{"compound": "SrAl2O4", "space_group": "P21", "system": "-1% biaxial strain in the (100) plane", "measured": "unstrained SrAl2O4 (P21): volume = 13.71 Å³/atom (diffraction)", "method": "r2SCAN meta-GGA", "atomic volume [Å³/atom]": 13.6}
{"compound": "Zr5Ti3Co2Ag6", "space_group": "I4mm", "method": "EAM (force field)", "atomic volume [Å³/atom]": 18.3}
{"compound": "V2InC", "space_group": "P63/mmc", "method": "MS-PBEl", "atomic volume [Å³/atom]": 13.3}
{"compound": "Cd2MgO4Sn", "space_group": "#44", "system": "under 5 GPa pressure", "method": "DFT (PBEsol)", "atomic volume [Å³/atom]": 13.8}
{"compound": "TeSe3O", "space_group": "P1", "system": "at 1 GPa", "method": "DFT (PBEsol)", "atomic volume [Å³/atom]": 22.8}
{"compound": "Cd2In3TiZn", "space_group": "#12", "method": "r2SCAN+rVV10", "atomic volume [Å³/atom]": 21.6}
{"compound": "baddeleyite titania", "system": "uniaxial strain ε = +2% along [010]", "measured": "unstrained TiO2 (P21/c): volume = 8.68 Å³/atom (diffraction)", "method": "r2SCAN meta-GGA", "atomic volume [Å³/atom]": 9.8}
{"compound": "La4IrO7", "space_group": "C2/m", "system": "-1.5% uniaxial strain along [010]", "method": "r2SCAN meta-GGA", "atomic volume [Å³/atom]": 15.4}
{"compound": "C2Sc3", "space_group": "#164", "method": "HSEsol+SOC", "atomic volume [Å³/atom]": 16.4}
{"compound": "CaPbSn2Te4", "space_group": "#74", "system": "Imma ordered phase, 62% dissimilar pairs", "method": "r2SCAN meta-GGA", "atomic volume [Å³/atom]": 33.4}
{"compound": "Lu2Pt2O7", "space_group": "Fd-3m", "system": "-1.2% biaxial strain in the (111) plane", "method": "DFT (PBEsol)", "atomic volume [Å³/atom]": 11.4}
{"compound": "F2H3NOPbS", "space_group": "#2", "system": "under 0.5 GPa pressure", "method": "HSE06+D3", "atomic volume [Å³/atom]": 14.4}